We ran rVV10 on LaTeCl (Pmmn) and found that its computed band gap is 1.8 eV. We ran DFT-r2SCAN on GeSi$_{9}$ (I$\bar{4}$) (remark: without LO-TO splitting) and found that its highest optical phonon frequency at Γ is 512 cm-1. We ran DFT-PBEsol on MgZrPdGa (F-43m) and found that its Debye temperature (elastic) is 297.0 K. When CrCdInF$_{6}$ (P312) is calculated with DFT (LDA) (remark: doubtful: it relaxed to a cell whose proportions differ from the given one's by over 8%), the net magnetization is 0.3 μB per atom. We ran HSE06+D3(BJ) on ZrMo$_{2}$O$_{8}$ (C2/m) (+3.38% shear deformation between [100] and [010]) (remark: without LO-TO splitting) and found that its highest optical phonon frequency at Γ is 1045 cm-1. When PbGe3 (R-3m) is calculated with DFT-r2SCAN, the formation enthalpy is 0.2 eV per atom. When BaAl2O4 (P63) is measured, the optical gap is 6.5 eV (roughly, at 10 K, by ultraviolet excitation spectroscopy, on a powder). We ran revPBE0 on BaAl$_{2}$O$_{4}$ (Ama2) and found that its computed E$_{g}$ (direct) is 6.482 eV. When SrMgAgBi (F-43m) is calculated with DFT-PBEsol, the G$_{Hill}$ is 7.53 GPa, the E$_{Hill}$ is 21.30 GPa, the elastic stiffness constant C$_{11}$ is 66.86 GPa, the elastic stiffness constant C$_{12}$ is 29.08 GPa, the elastic stiffness constant C$_{44}$ is 3.61 GPa and the ν$_{H}$ is 0.415. We ran r2SCAN+rVV10 on MgIr2In (Fm-3m) and found that its formation enthalpy is -0.3 eV per atom. When Ge$_{2}$STe (Cm) (under biaxial strain of -0.5% in the (001) plane) is calculated with DFT-HSE06, the computed band gap is 0.9 eV. When beta-MoGe$_{2}$ (I4/mmm) is calculated with rev-vdW-DF2, the DOS near E$_{F}$ (about ±0.2 eV) is 0.254 states/eV per atom and the average Fermi velocity is 3.848 10⁵ m/s. When Ru (P63/mmc) is measured, a = 2.706, c = 4.282 Å (polycrystal, X-ray diffraction) and the density is 12.1 g/cm³ (hcp). We ran DFT-r2SCAN on hcp Ru and found that its a is 2.709 Å, its length of lattice vector c is 4.264 Å, its crystal density is 12.39 g/cm^3 and its mean nearest-neighbour distance is 2.644 Å. We ran DFT (LDA) on SnPbGe2Te6 (P312) (-0.5% biaxial strain in the (0001) plane) and found that its volume per atom is 30 A^3/atom. We ran HSE06+D3(BJ) on Sn3VS7Te (P3m1) and found that its computed band gap is 0.0 eV. We ran SCAN+rVV10 on Mo$_{3}$SnS$_{7}$Te (P3m1) and found that its DOS near E$_{F}$ (about ±0.4 eV) is 0.079 states/eV per atom. We ran AM05+SOC on B2 AuMg (Pm-3m) (remark: without LO-TO splitting) and found that its highest optical phonon frequency at Γ is 211 cm-1. We ran DFT-HSE06 on BaSrCa$_{2}$Ge$_{2}$ (Pmn2$_{1}$) and found that its lowest zone-centre optic mode frequency (negative when imaginary) is 58.40 cm-1. We ran DFT-PBEsol on GaAl$_{3}$P$_{2}$Sb$_{2}$ (R3m) (+1.2% shear deformation between [11$\bar{2}$0] and [1$\bar{1}$00]) and found that its energy difference ΔE with respect to the unstrained lattice is 0.229 meV/atom and its τ is 0.321 GPa. When In$_{3}$AlSb$_{2}$As$_{2}$ (R3m) is calculated with DFT-r2SCAN, the DOS near E$_{F}$ (about ±0.2 eV) is 0.027 states/eV per atom. When HfSnS$_{4}$ (Pnc2) is calculated with WC (remark: doubtful: it includes the strain energy of another functional's geometry), the energy of mixing ΔE$_{mix}$ (reference states: SnS$_{2}$ and HfS$_{2}$, both in space group Pbcn) is 9.761 meV/atom. We ran PET-OMat-S (machine-learned potential) on RbNaZn$_{2}$As$_{2}$ (P$\bar{3}$m1) and found that its volume per atom is 26 A^3/atom. We ran DD-r2SCANH on In2BiSbS2 (Cm) (-3% uniaxial strain along [010]) and found that its computed band gap is 1.6 eV. We ran DFT-r2SCAN on Gd$_{2}$MnNi$_{2}$ (Immm) and found that its net magnetization is 2.2 μB per atom. When Al4PAs3 (Amm2) is calculated with GFN1-xTB (tight binding), the lowest zone-centre optic mode frequency (negative when imaginary) is 48.27 cm-1. We ran PET-MAD-S 1.6 (machine-learned potential) on Ca$_{3}$MgAg$_{2}$ (P4/mmm) and found that its formation enthalpy is -0.2 eV per atom. We ran DFT-HSE06 on ScPdPtSn (F$\bar{4}$3m) and found that its formation enthalpy is -1.1 eV per atom. Measurements on V3Pb (Pm-3n) find a volume of 15.04 Å³/atom (diffraction). We ran DFT-PBEsol on A15 V3Pb (Pm-3n) and found that its volume per atom is 15 A^3/atom. Measurements on unstrained CdSnP2 (chalcopyrite, I-42d) find a band gap of 1.17 eV (direct, lowest interband transition A). We ran HSE03 on CdSnP$_{2}$ (I$\bar{4}$2d) (keeping the ZnSnP$_{2}$ lattice) and found that its computed E$_{g}$ (direct) is 1.660 eV. We ran PET-OMAD-S (machine-learned potential) on In5GaS8 (I-4) (-2% uniaxial strain along [110]) (remark: doubtful: this method may have relaxed the cell to another structure than the given one) and found that its volume per atom is 23 A^3/atom. We ran AM05 on ZnLa$_{2}$ (C2/c) (remark: doubtful: it includes the strain energy of another functional's geometry) and found that its formation enthalpy is -0.1 eV per atom. We ran MACE-MPA-0 (machine-learned potential) on SrLaRu (Cmcm) and found that its bulk modulus B is 33 GPa. When InAl$_{3}$PAs$_{3}$ (Pmm2) is calculated with DFT-r2SCAN, the a is 4.050 Å, the b is 4.050 Å, the length of lattice vector c is 11.47 Å, the crystal density is 3.985 g/cm^3, the mean nearest-neighbour distance is 2.458 Å and the min. As–1NN distance is 2.451 Å.